Computed values

r²SCAN gives Hf₃Cu₂Ga [Fd-3m, no. 227] a cell volume per atom of 16.9 Å³ per atom.
r²SCAN gives Th3Pd2Ge4 [C2/m] a cell volume per atom of 22.0 Å³ per atom.
r²SCAN predicts that HfZr₃O₈ [P-1, no. 2] has a cell volume per atom of 11.7 Å³ per atom.
r²SCAN gives ScZr₂NbN₄ [P6₃/mmc, no. 194] a cell volume per atom of 11.5 Å³ per atom.
r2SCAN+rVV10 gives Cu₂CdSiS₄ [I-4, no. 82] a cell volume per atom of 18.9 Å³ per atom. When Cu2CdSiS4 (Pmn21) is measured, the volume is 19.24 Å³/atom (diffraction).
r²SCAN predicts that Rh₂NbGa [I4/mmm, no. 139] has a cell volume per atom of 14.7 Å³ per atom.
r²SCAN predicts that KHf₄Nb₂N₉ [P2/m, no. 10] has a cell volume per atom of 14.0 Å³ per atom.
GGA-PBEsol gives Ti₄N₅ [Cmcm, no. 63] a cell volume per atom of 9.9 Å³ per atom.
r²SCAN predicts that La₂SnTe [R-3m, no. 166] has a cell volume per atom of 35.6 Å³ per atom.
r²SCAN gives Mg₃Ni₂ [P4₁32, no. 213] a cell volume per atom of 15.3 Å³ per atom.
r²SCAN predicts that Nb₂Sn₂C [P6₃/mmc, no. 194] has a cell volume per atom of 18.0 Å³ per atom.
r²SCAN predicts that CaAl [Cmcm] has a cell volume per atom of 27.4 Å³ per atom.
r2SCAN+rVV10 predicts that TlCl [I4₁/amd, no. 141] has a cell volume per atom of 29.8 Å³ per atom. Experiment gives TlCl (Pm-3m) a volume of 29.68 Å³/atom (diffraction).
HSE06 predicts that Ba2Ge5Si3O18 [P-6] has a cell volume per atom of 13.5 Å³ per atom.
r²SCAN predicts that Be₄CrN₄ [P6₃mc, no. 186] has a cell volume per atom of 7.2 Å³ per atom.
r²SCAN gives LiNiAl2 [P4/mmm] a cell volume per atom of 13.0 Å³ per atom.
r²SCAN gives Sr4MgTe5 [I4] a cell volume per atom of 35.8 Å³ per atom.
r²SCAN gives Sn₃BN₃ [P6₃/m, no. 176] a cell volume per atom of 17.2 Å³ per atom.
r²SCAN gives RhV₂₆N₂₇ [P-6m2, no. 187] a cell volume per atom of 8.6 Å³ per atom.
r²SCAN predicts that LuV₆S₈ [P2/m, no. 10] has a cell volume per atom of 17.4 Å³ per atom.
r²SCAN gives WMnIr₂ [P4/mmm, no. 123] a cell volume per atom of 14.4 Å³ per atom.
r²SCAN predicts that Nb₇C₆ [R-3, no. 148] has a cell volume per atom of 12.1 Å³ per atom.
r2SCAN+rVV10 predicts that HfZr₂S₃ [P4/nmm, no. 129] has a cell volume per atom of 17.6 Å³ per atom.
r²SCAN gives Ta3Cr2Si3B [P63/mcm] a cell volume per atom of 13.3 Å³ per atom.